Computed values

Lu replacing Hf (site 2 of 3) in trigonal ordered Hf₀.₇₅Zr₀.₂₅S₁.₂₅Se₀.₇₅ in P3m1 (1 in 9) was studied in r2SCAN+D3(BJ)-ATM (remark: doubtful), where its theoretical widest gap in the density of states around E_F equals 0.543 eV. Within r2SCAN+D3(BJ), O replacing N (next to 2 In, 3 Sc and 1 Y) in monoclinic Y₃Sc₂InN₆ in Cm (1 in 12) is found to have a theoretical widest gap in the density of states around E_F of 1.081 eV and a theoretical gap between the highest occupied and lowest unoccupied levels of 0.000 eV. Nb replacing Bi in rhombohedral BiFeO₃ (1 in 8) was studied in BEEF-vdW (remark: doubtful: the moment doesn't fit the electron count, so bands are partly filled on this k-mesh), where its theoretical widest gap in the density of states around E_F equals 0.934 eV and its theoretical gap between the highest occupied and lowest unoccupied levels equals 0.000 eV. CaF2 in Pnma was studied in DD-r2SCANH, where its theoretical widest gap in the density of states around E_F equals 13.11 eV and its theoretical gap between the highest occupied and lowest unoccupied levels equals 13.11 eV. Measurements on CaF2 (Fm-3m) find a band gap of 12.6 eV. Within RS-DDH, In substituting for Al in Mg2AlBiO6 in R3 (1 in 4) (remark: doubtful) is found to have a theoretical widest gap in the density of states around E_F of 3.499 eV. Within rMS-RPBEl, a neutral Tl vacancy (site 2 of 2) in RbLaTl2I6 in R3 (30-atom cell) is found to have a theoretical widest gap in the density of states around E_F of 2.989 eV and a theoretical gap between the highest occupied and lowest unoccupied levels of 0.000 eV. Within LAK, a neutral Cd vacancy in tetragonal LiCd₂GaS₄ in I4̄2m (32-atom cell) is found to have a theoretical widest gap in the density of states around E_F of 2.578 eV and a theoretical gap between the highest occupied and lowest unoccupied levels of 0.000 eV. Within GFN1-xTB (tight binding), As replacing S (site 5 of 10) in rhombohedral ordered W₀.₈Mo₀.₂S₂ in R3m (1 in 30) (remark: doubtful: it relaxed to a cell whose proportions differ from the given one's by over 8%) is found to have a theoretical widest gap in the density of states around E_F of 1.054 eV and a theoretical gap between the highest occupied and lowest unoccupied levels of 0.000 eV. Within BLYP+D3, Sb2S2Se in R-3m is found to have a theoretical widest gap in the density of states around E_F of 0.570 eV and a theoretical gap between the highest occupied and lowest unoccupied levels of 0.570 eV. In experiments on Sb2S2Se (alloy, Pnma), the band gap is 1.42 eV (film, optical transmission). Within r2SCAN0, Br substituting for Cl (site 2 of 2) in TlCdCl3 in Imma (1 in 18) is found to have a theoretical widest gap in the density of states around E_F of 4.468 eV and a theoretical gap between the highest occupied and lowest unoccupied levels of 4.468 eV. Within mBEEF, B replacing C (site 1 of 4) in monoclinic ordered Sn₀.₁₂₅Si₀.₈₇₅C in C2 (1 in 24) is found to have a theoretical widest gap in the density of states around E_F of 1.497 eV and a theoretical gap between the highest occupied and lowest unoccupied levels of 0.000 eV. A neutral Ga vacancy (next to 3 N and 1 P) in triclinic Ga₂Al₃N₂P₃ in P1 (30-atom cell) was studied in HISS (remark: doubtful: the moment doesn't fit the electron count, so bands are partly filled on this k-mesh), where its theoretical widest gap in the density of states around E_F equals 1.136 eV, its theoretical gap between the highest occupied and lowest unoccupied levels equals 0.000 eV, its total spin magnetic moment of the cell equals 2 μ_B and its max. atomic spin moment m_s equals 0.475 μ_B. cubic Ba₂UMnO₆ in Fm3̄m was studied in ωB97X (remark: doubtful), where its theoretical widest gap in the density of states around E_F equals 6.769 eV. Zn substituting for Al (site 1 of 2) in GaAl3As4 in I-42m (1 in 15) was studied in mBJ, where its theoretical widest gap in the density of states around E_F equals 2.114 eV and its theoretical gap between the highest occupied and lowest unoccupied levels equals 0.000 eV. Experimentally, undoped Ga0.25Al0.75As (alloy, F-43m) has a band gap of 2.0 eV (300 K, indirect, Schottky barrier photoresponse). Within r2SCAN+D3(BJ), rhombohedral ordered In₀.₁₂₅Al₀.₈₇₅P₀.₂₅As₀.₇₅ in R3m is found to have a theoretical widest gap in the density of states around E_F of 1.682 eV and a theoretical gap between the highest occupied and lowest unoccupied levels of 1.682 eV. Within HSE06, Ge replacing Ga (site 3 of 4) in rhombohedral Ga₃PSb₂ in R3 (1 in 24) is found to have a theoretical widest gap in the density of states around E_F of 0.254 eV and a theoretical gap between the highest occupied and lowest unoccupied levels of 0.000 eV. Within HSE06, a neutral Hg vacancy (next to 4 Se) in Cd2Hg2SSe3 in Pm (32-atom cell) is found to have a theoretical widest gap in the density of states around E_F of 0.913 eV and a theoretical gap between the highest occupied and lowest unoccupied levels of 0.000 eV. Within evGW0@r2SCAN, Se replacing O (site 1 of 5) in orthorhombic BaMgTe₂O₇ in Ama2 (1 in 28) is found to have a theoretical widest gap in the density of states around E_F of 4.242 eV and a theoretical gap between the highest occupied and lowest unoccupied levels of 4.242 eV. Li2CrCl4 in C2/c was studied in HSE06 (remark: not the ground state; doubtful), where its theoretical widest gap in the density of states around E_F equals 3.234 eV. A neutral Hg vacancy in triclinic Ba₂HgPSb in P1̄ (30-atom cell) was studied in WC, where its theoretical widest gap in the density of states around E_F equals 0.690 eV and its theoretical gap between the highest occupied and lowest unoccupied levels equals 0.690 eV. CuPtF6 in P-1 was studied in r2SCAN+rVV10, where its theoretical widest gap in the density of states around E_F equals 1.050 eV and its theoretical gap between the highest occupied and lowest unoccupied levels equals 0.837 eV. Within HISS, a neutral Gd vacancy in orthorhombic GdAlO₃ in Imma (40-atom cell) (remark: doubtful) is found to have a theoretical widest gap in the density of states around E_F of 4.620 eV, a theoretical gap between the highest occupied and lowest unoccupied levels of 0.578 eV, a total spin magnetic moment of the cell of 46 μ_B and a max. atomic spin moment m_s of 6.940 μ_B. Experiment gives undoped GdAlO3 (Pnma) an optical gap of 7.08 eV (host exciton energy). Within LC-ωPBE, ZnO2 in Pa-3 is found to have a theoretical widest gap in the density of states around E_F of 10.33 eV and a theoretical gap between the highest occupied and lowest unoccupied levels of 10.33 eV. Measurements on ZnO2 (Pa-3) find a band gap of 4.6 eV (nanostructure, optical absorption). Within HSE06, Ba replacing Cs in tetragonal Cs₂ZrBr₅I in I4mm (1 in 8) is found to have a theoretical widest gap in the density of states around E_F of 2.920 eV, a total spin magnetic moment of the cell of 1 μ_B and a max. atomic spin moment m_s of 0.291 μ_B.